First-principles data

rev-vdW-DF2 predicts that GaCCl (#164) has a calculated E_gap of 0.00 eV.
DFT (PBEsol) predicts that CSi3 (#160) has a N(E) within ~0.2 eV of E_F of 0.223 states/eV per atom and an average Fermi velocity of 8.119 10⁵ m/s.
PBE+D3(BJ) predicts that the (010) facet of Ge2N2O (#36) (11.7 Å slab) has a calculated E_gap of 1.63 eV.
r2SCAN+D3(BJ) gives a neutral F interstitial in BeBr2 (Ibam) (30-atom cell, Be-rich) a formation energy of -1.09 eV.
r2SCAN+rVV10 gives the (001) facet of CdO (#225) (4.7 Å slab) an electron affinity (EA) of 4.60 eV.
DFT (PBE) gives a neutral Sn monovacancy (VSn) (site 2 of 2) in SnGe3 (#156) (Ge-rich case, periodic cell with 32 atoms) (remark: doubtful: it includes the strain energy of another functional's geometry) a formation energy of -0.01 eV.
DFT (PBEsol) gives the (110) surface of TiGeSi (Fdd2) (8.5 Å film) an avg. NN distance r_NN of 2.552 Å, a film thickness (nucleus to nucleus) of 6.696 Å and a smallest interatomic separation of 2.518 Å.
Experimentally, ZnTe (F-43m) has a band gap of 2.26 eV. DFT (PBEsol) gives ZnTe a calculated largest spacing between adjacent energy levels near the Fermi level of 1.264 eV and a calculated occupied-unoccupied gap of 1.264 eV.